KZnBe3F9 (P-6c2): theory against experiment

Volume: calculated: r²SCAN0 12.66 Å³/atom; r²SCAN+rVV10 12.66 Å³/atom; DFT (r2SCAN) 12.85 Å³/atom | expt.: 12.90 Å³/atom (diffraction)